Calculations on Al5P4As (R3m) with LAK yield a hole effective mass (harmonic mean over directions) of 0.412 m₀. Calculations on a neutral vacancy on the Sb sublattice in rhombohedral Sb2Se3 (35-atom cell, Se-rich growth conditions) with PET-OMAD-S+D3(BJ) (machine-learned potential) yield a defect formation energy of 0.72 eV. Calculations on a (11-20) slab of GaAl4PAs4 (R3m) (d_slab = 8.0 Å) with DFT (PBE) yield an electron affinity (EA) of 4.17 eV. With optB88-vdW, we obtain for 1T-TiSe2 ((0001) biaxial strain, ε∥ = -3.6%) a density of states within about 0.4 eV of the Fermi energy of 0.349 states/eV per atom. Calculations on MgGe2O5 (P-1) with MACE-MPA-0 (machine-learned potential) yield an E_f of -2.08 eV/atom. With PET-MAD-S 1.6 (machine-learned potential), we obtain for SnGe2N4 (Pm) an E_f of 0.02 eV/atom. Calculations on S substituting for Se (site 4 of 6) in HfTaSe3Te (Pm) (1 in 12) with r2SCAN+D3(BJ) yield a density of states within about 0.4 eV of the Fermi energy of 0.398 states/eV per atom. Calculations on löllingite-type RuAs2 with DFT (LDA) yield a computed band gap of 0.43 eV. In experiments on it, the band gap is 0.8 eV (powder, 300 K, optical reflectance).